CoTiSr2O6 [P4/mmm] | CHGNet 0.3.0 (machine-learned potential) | volume 12 Å³/atom
Ba6CN2Te [P-6m2] | MACE-MPA-0 (machine-learned potential) | volume 32 Å³/atom
Re3Ir [I4/mmm] | r2SCAN | volume 15 Å³/atom
zinc-blende GaN [F-43m], at 4.5 GPa | LDA | volume 11 Å³/atom [observed: GaN (P63mc) at ambient pressure: volume 11.52 Å³/atom (diffraction)]
GeBiSbSe4 [I-4m2] | PET-OMat-S (machine-learned potential) | volume 27 Å³/atom
In2Ga3Sb5 [R3m] | PBEsol | volume 31 Å³/atom
NaBiS2 [I41/amd] | PET-MAD-S 1.6 (machine-learned potential) | volume 23 Å³/atom
HfZrTi2O8 [C2/m], +1% biaxial strain in the (100) plane | PBEsol | volume 12 Å³/atom